r²SCAN+U gives MnVO$_{3}$(AsO$_{4}$) (#1) a max. atomic moment of 2.54 μ_B, a μ$_{0M}$ of 0.00 T and a FM stabilisation energy against the most favourable competing order of -4 meV per magnetic atom.
a Pourbaix diagram (r²SCAN, with tabulated energies of ions and oxides) predicts that KO$_{3}$ (#140) (pH: 7) has an aqueous decomposition free energy ΔG$_{pbx}$ at 1.23 V and pH 7 of 0.46 eV/atom, an atomic fraction lost to dissolution or gas evolution at pH 7 and 1.23 V (excluding O and H) of 100 % and a volume ratio of oxygen-containing solid products to the parent phase at pH 7 and 1.23 V of 0.0.